According to r²SCAN, LuCo3B2 (#191) (on the lattice of LuOs3B2) has a density of states within about 0.2 eV of the Fermi level of 0.558 states/eV per atom, a spin polarisation near the Fermi level of -31.47 % and a largest spin moment on one atom of 1.254 μB. According to LDA, nickel thiophosphate (#12) (+3.6% uniaxial strain along [010], other dimensions held) (remark: not the ground state) has a magnetic moment of 0.0 μB per atom. According to PET-MAD-S 1.6 (machine-learned potential), InGaAlN3 (#44) has a lowest optical phonon at the zone centre (negative if imaginary) of -135.3 cm⁻¹. According to PBEsol, 2H-ScCuO2 (#194) has a lowest optical phonon at the zone centre (negative if imaginary) of 50.26 cm⁻¹, a mean electronic relative permittivity of 6.104, a long-wavelength refractive index (mean over directions) of 2.471 and a birefringence (extraordinary less ordinary index) of -0.164. At the PBEsol level, hexagonal diamond (carbon) shows a shear modulus (Hill average) of 533.2 GPa, a Young's modulus (Hill average) of 1148 GPa, an elastic constant C11 of 1218 GPa, an elastic constant C12 of 108.3 GPa and an elastic constant C13 of 18.93 GPa. When C (cubic, Fd-3m) is measured, the shear modulus is 532.23 GPa (298 K). When C (diamond, Fd-3m) is measured, the Young's modulus is 1180 GPa (polycrystal, CVD). At the PBE level, Cd2SSe (#115) shows an elastic constant C33 of 61.18 GPa, an elastic constant C44 of 23.11 GPa, a Poisson's ratio (Hill average) of 0.353, a longitudinal speed of sound in a polycrystal of 3.759 km/s, a transverse speed of sound in a polycrystal of 1.790 km/s and an elastic Debye temperature of 197.6 K. According to PBE, Pb2SnSe2Te (#139) has a formation energy of -0.5 eV per atom. At the PBE+U level, Sr5Fe2V3O14 (#164) shows a magnetic moment of 0.4 μB per atom. According to rSCAN, Ni6In2BiSb (#25) (+1% biaxial strain in the (100) plane, other dimensions held) has a density of states within about 0.2 eV of the Fermi level of 0.568 states/eV per atom. According to rigid-ion Morse (force field), Mg4GeSiO8 (#216) has a longitudinal speed of sound in a polycrystal of 8.730 km/s, a transverse speed of sound in a polycrystal of 4.816 km/s and an elastic Debye temperature of 740.7 K. According to r²SCAN, corundum-type chromium(III) oxide has a calculated smallest direct gap of 2.547 eV. Experimentally, Cr2O3 (corundum, R-3c) has a smallest direct gap of 3.2 eV (film, 300 K, UV-Vis-IR absorption). According to PBEsol, 21R-silicon carbide (#160) (+6.75% shear strain between [0001] and [1-100]) has a mean distance to the nearest neighbour of 1.870 Å, a shortest distance from Si to its first shell of neighbours of 1.867 Å and a longest distance from Si to its first shell of neighbours of 1.916 Å. At the WC level, a nanosheet of GeSSe (on the lattice of HfSSe) (remark: doubtful) shows an electron affinity of 6.2 eV. According to PBE, CdHgTe2 (P-4m2) (+2% biaxial strain in the (100) plane) has a volume of 38 Å³ per atom. According to PBE+D3(BJ), B1 sodium bromide has an electron effective mass of 0.31 electron masses. According to HSE06@PBE, CdSiMoO6 (#149) (+2.4% uniaxial strain along [1-100]) has a calculated band gap of 3.5 eV. At the PBEsol level, high-temperature hexagonal cesium trichlorocuprate(II) (remark: doubtful: it includes the strain energy of another functional's geometry) shows a formation energy of -1.2 eV per atom. At the PBEsol level, Sr5Cd4Al (P4/mmm) shows a lowest optical phonon at the zone centre (negative if imaginary) of 33.92 cm⁻¹. At the GFN1-xTB (tight binding) level, Ga4P2AsSb (I-4) (+1.6% biaxial strain in the (110) plane) shows a volume of 25 Å³ per atom. According to vdW-DF2, TaSnS2Se2 (#156) (remark: doubtful: it includes the strain energy of another functional's geometry) has a formation energy of -0.4 eV per atom. According to r²SCAN, Cu2GaAlO4 (#164) (-3% biaxial strain in the (0001) plane, other dimensions held) has a calculated band gap of 1.9 eV. Measurements on unstrained CuAl0.5Ga0.5O2 (alloy, R-3m) find a band gap of 2.84 eV (optical absorption). At the r2SCAN+rVV10 level, In4Al2B2Sb3As5 (Amm2) (remark: doubtful: it includes the strain energy of another functional's geometry) shows a formation energy of -0.1 eV per atom. According to r²SCAN, Ta5Nb (#25) has a density of states within about 0.2 eV of the Fermi level of 0.936 states/eV per atom. According to PBE+U, V5CrO9F3 (#38) has a formation energy of -2.6 eV per atom. According to MACE-MPA-0 (machine-learned potential), NaNdZr2O6 (#225) (remark: without LO-TO splitting) has a highest zone-center phonon of 849 cm⁻¹. According to LAK, pyrite-type OsS2 (Pa-3) has a formation energy of -0.4 eV per atom. In the lab, OsS2 (Pa-3) shows a formation enthalpy of -0.50447 eV/atom (298 K). According to EAM (force field), PtFe (#187) has a volume of 12 Å³ per atom. When PtFe (P4/mmm) is measured, the volume is 13.80 Å³/atom (diffraction). At the MACE-MPA-0 (machine-learned potential) level, HfZrGe2O8 (#21) shows a volume of 13 Å³ per atom. At the HSE06@PBE level, ZrHfSiO6 (#3) shows a calculated smallest direct gap of 6.475 eV. At the PBE level, WTiSSe3 (#156) (remark: doubtful: it includes the strain energy of another functional's geometry) shows a formation energy of -0.8 eV per atom. At the PBE level, yttrium mononitride (#194) (started as wurtzite) shows an energy relative to the rocksalt structure of 87.75 meV/atom. According to PBE, RbYCuN2 (P-4m2) has a density of states within about 0.2 eV of the Fermi level of 0.192 states/eV per atom, a spin polarisation near the Fermi level of 33.92 % and a largest spin moment on one atom of 0.328 μB.